Computed values

Q: What does SCAN give for Cr3Si (space group Pm-3n)?
A: The DOS within ~0.2 eV of E_F is 0.637 states/eV per atom.

Q: What does rev-vdW-DF2 give for InNb2 (space group Cmcm)?
A: The DOS within ~0.2 eV of E_F is 0.639 states/eV per atom.

Task: estimate the rMS-RPBEl result for S5SnTeV2 (space group P3m1) (same cell size and shape as SnMo2S5Te).
Answer: DOS within ~0.2 eV of E_F 0.121 states/eV per atom, spin polarisation near the Fermi level 57.50 % and largest local magnetic moment (spin contribution) 1.197 Bohr magnetons

Q: What does LAK give for Pt5Au (space group Cmmm) (on the lattice of Pt5Ni)?
A: The DOS within ~0.2 eV of E_F is 1.173 states/eV per atom.

In the lab, unstrained Fe0.5Ni0.5 (alloy, Fm-3m) shows an ordered moment of 2.6 μB (for Fe, neutron diffraction and magnetometry).
Task: estimate the OFR2 result for L10 FeNi (space group P4/mmm) (+2.25% [100]/[001] shear strain).
Answer: DOS within ~0.2 eV of E_F 0.589 states/eV per atom, average band velocity magnitude at E_F 5.005 10⁵ m/s, spin polarisation near the Fermi level -43.14 %, largest local magnetic moment (spin contribution) 2.651 Bohr magnetons, E_strain 2.665 meV/atom and shear stress τ 3.096 GPa

Experimentally, Al (Fm-3m) has a shear modulus of 26.1 GPa (fcc, polycrystal), a Young's modulus of 70 GPa (bulk), a Poisson's ratio of 0.34 and a longitudinal speed of sound of 6300 m/s (typical value).
Q: What does DFT-LDA give for Al (aluminum)?
A: The DOS within ~0.2 eV of E_F is 0.407 states/eV per atom, the average band velocity magnitude at E_F is 14.32 10⁵ m/s, the G_VRH is 31.99 GPa, the Young's modulus (Voigt–Reuss–Hill average) is 85.14 GPa, the Poisson's ratio ν_H in the Hill approximation is 0.331 and the longitudinal sound velocity v_l (polycrystalline) is 6.639 km/s.

Task: estimate the DFT (PBEsol) result for PbPt2Pu2 (space group P4/mbm).
Answer: DOS within ~0.2 eV of E_F 3.096 states/eV per atom, spin polarisation near the Fermi level 87.32 %, G_VRH 36.83 GPa, Young's modulus (Voigt–Reuss–Hill average) 99.54 GPa, elastic constant C11 152.8 GPa and elastic constant C12 90.12 GPa

Task: estimate the DFT (PBEsol) result for CdHg4S3Se2 (space group R3m).
Answer: DOS within ~0.2 eV of E_F 0.360 states/eV per atom

Q: What does OFR2 give for Co5Mn3Ni2 (space group P3m1) (remark: doubtful)?
A: The DOS within ~0.2 eV of E_F is 1.219 states/eV per atom, the spin polarisation near the Fermi level is -10.39 % and the largest local magnetic moment (spin contribution) is 1.693 Bohr magnetons.

Q: What does LAK give for 3R-calcium disilicide (space group R-3m)?
A: The DOS within ~0.2 eV of E_F is 0.190 states/eV per atom and the average band velocity magnitude at E_F is 3.793 10⁵ m/s.

In the lab, CoFe0.5Al0.5 (Pm-3m) shows an ordered moment of 2.68 μB (film, 10 nm, for Fe, 300 K, XMCD sum rules).
Q: What does rMS-RPBEl give for AlCo2Fe (space group P4/mmm) (same cell size and shape as FeCo2Sn)?
A: The DOS within ~0.2 eV of E_F is 0.419 states/eV per atom, the average band velocity magnitude at E_F is 3.439 10⁵ m/s, the spin polarisation near the Fermi level is -1.48 % and the largest local magnetic moment (spin contribution) is 2.894 Bohr magnetons.

Task: estimate the SCAN result for rutile iridium oxide.
Answer: DOS within ~0.2 eV of E_F 0.466 states/eV per atom

Task: estimate the HSE06 hybrid DFT result for Zr2B3 (space group Cmcm) (+1% uniaxial strain along [001]).
Answer: DOS within ~0.2 eV of E_F 0.258 states/eV per atom, E_strain 1.712 meV/atom and uniaxial stress σ (positive in tension) 4.875 GPa

Q: What does HISS give for NbGe2 (space group I4/mmm)?
A: The DOS within ~0.2 eV of E_F is 0.234 states/eV per atom and the average band velocity magnitude at E_F is 9.069 10⁵ m/s.

Task: estimate the rev-vdW-DF2 result for Nb2PtTe6 (space group C2/m) (2 GPa).
Answer: DOS within ~0.2 eV of E_F 0.261 states/eV per atom

Q: What does DFT-LDA give for RhV (space group Pmma) (same cell size and shape as NbRh)?
A: The DOS within ~0.2 eV of E_F is 1.724 states/eV per atom, the average band velocity magnitude at E_F is 2.433 10⁵ m/s and the largest local magnetic moment (spin contribution) is 0.003 Bohr magnetons.

Q: What does PBEsol+SOC give for AgAl3Fe2 (space group P4/mmm)?
A: The DOS within ~0.2 eV of E_F is 0.774 states/eV per atom, the largest local magnetic moment (spin contribution) is 0.412 Bohr magnetons and the max. abs. orbital moment on a single atom is 0.023 Bohr magnetons.

Task: estimate the MS0 result for Co4Ga3Sn (space group P4/mmm) (+0.75% uniaxial strain along [100]).
Answer: DOS within ~0.2 eV of E_F 0.450 states/eV per atom

Task: estimate the vdW-DF-cx result for Cu5Ni3 (space group P4mm) (under uniaxial strain of +2% in the [110] direction, other dimensions fixed).
Answer: DOS within ~0.2 eV of E_F 0.957 states/eV per atom

Q: What does TM give for FePd6Ru (space group P4/mmm)?
A: The DOS within ~0.2 eV of E_F is 1.386 states/eV per atom, the spin polarisation near the Fermi level is -23.07 % and the largest local magnetic moment (spin contribution) is 3.284 Bohr magnetons.

Q: What does PBEsol+SOC give for Al5Fe4Ir (space group P4/mmm)?
A: The DOS within ~0.2 eV of E_F is 0.871 states/eV per atom, the largest local magnetic moment (spin contribution) is 0.762 Bohr magnetons and the max. abs. orbital moment on a single atom is 0.051 Bohr magnetons.

Task: estimate the r2SCAN meta-GGA result for CuGe2RhSr (space group I-4m2).
Answer: DOS within ~0.2 eV of E_F 0.548 states/eV per atom

Task: estimate the r2SCAN meta-GGA result for Ti4CrN4 (space group I4/m) (+1.2% biaxial strain in the (001) plane).
Answer: DOS within ~0.2 eV of E_F 0.497 states/eV per atom, spin polarisation near the Fermi level -16.09 %, largest local magnetic moment (spin contribution) 2.267 Bohr magnetons, E_strain 3.698 meV/atom and mean in-plane stress (negative in compression) 3.705 GPa

Task: estimate the r2SCAN meta-GGA result for Fe2MnNi (space group Fm-3m) (on the lattice of Fe2MnPt).
Answer: DOS within ~0.2 eV of E_F 0.955 states/eV per atom, average band velocity magnitude at E_F 3.067 10⁵ m/s, spin polarisation near the Fermi level -67.88 % and largest local magnetic moment (spin contribution) 3.625 Bohr magnetons

Task: estimate the HSE06 hybrid DFT result for KO3Os (space group Pm-3m).
Answer: DOS within ~0.2 eV of E_F 0.479 states/eV per atom, G_VRH 106.8 GPa, Young's modulus (Voigt–Reuss–Hill average) 277.0 GPa, elastic constant C11 375.7 GPa, elastic constant C12 153.5 GPa and elastic constant C44 104.0 GPa

Q: What does DFT (PBEsol) give for In5Pd (space group P4/mmm) (+0.75% uniaxial strain parallel to [110])?
A: The DOS within ~0.2 eV of E_F is 0.380 states/eV per atom, the E_strain is 0.203 meV/atom and the uniaxial stress σ (positive in tension) is 0.345 GPa.

Task: estimate the HSE06 hybrid DFT result for CdCu7 (space group Fm-3m) (same cell size and shape as Cu7In).
Answer: DOS within ~0.2 eV of E_F 0.250 states/eV per atom

Task: estimate the r2SCAN meta-GGA result for TiFe5B2 (space group Immm) (remark: doubtful).
Answer: DOS within ~0.2 eV of E_F 0.371 states/eV per atom, spin polarisation near the Fermi level 6.77 % and largest local magnetic moment (spin contribution) 2.428 Bohr magnetons

Task: estimate the DFT-LDA result for HfIrMnRh (space group F-43m).
Answer: DOS within ~0.2 eV of E_F 0.365 states/eV per atom, average band velocity magnitude at E_F 3.837 10⁵ m/s, spin polarisation near the Fermi level -42.93 % and largest local magnetic moment (spin contribution) 3.756 Bohr magnetons

Q: What does SOGGA11 give for Al3CoTi4 (space group Cm)?
A: The DOS within ~0.2 eV of E_F is 0.971 states/eV per atom.

Task: estimate the rev-vdW-DF2 result for PtNb2Se6 (space group C2/m) (-0.8% biaxial strain in the (010) plane).
Answer: DOS within ~0.2 eV of E_F 0.212 states/eV per atom, E_strain 1.081 meV/atom and mean in-plane stress (negative in compression) -0.875 GPa

Task: estimate the r2SCAN meta-GGA result for Ge5C3 (space group P-4m2).
Answer: DOS within ~0.2 eV of E_F 0.226 states/eV per atom